DFT results

* B₆As₅Sb [Cm], (001) biaxial strain, ε = -2%: GGA-PBEsol volume 13.9 Å³/atom
* NiAs-type VS [P6₃/mmc], under 5 GPa: AM05 volume 12.4 Å³/atom; vs expt.: VS (P63/mmc) at ambient pressure: volume 14.21 Å³/atom (diffraction)
* Li₄Sr₄As₃P [Pm]: HSE volume 22.7 Å³/atom
* ZrFe₂Pd₉ [P4/mmm]: GGA-PBEsol volume 14.6 Å³/atom
* Si₃As₄ [P4̄3m], -3% [111] uniaxial strain: PET-MAD-S 1.6 (machine-learned potential) volume 21.5 Å³/atom
* Fe4CoAl2 [R-3m], at 2 GPa: EAM (force field) volume 12.3 Å³/atom
* CdBiP [C2]: BEEF-vdW volume 29.8 Å³/atom
* AuInS₂ [P4₂/m], (001) biaxial strain, ε = -0.5%: CHGNet 0.3.0 (machine-learned potential) volume 30.1 Å³/atom
* Ba2SrWS6 [C2/m]: PET-MAD-S 1.6 (machine-learned potential) volume 26.7 Å³/atom
* V5Al4 [I4/mmm], -0.5% biaxial strain in the (110) plane: MACE-MPA-0 (machine-learned potential) volume 14.1 Å³/atom
* La₂Cr₂CSi₂ [I4/mmm], under 2 GPa: HSE volume 17.9 Å³/atom
* CaMgZnSi₂ [I4̄m2]: GGA-PBEsol volume 19.1 Å³/atom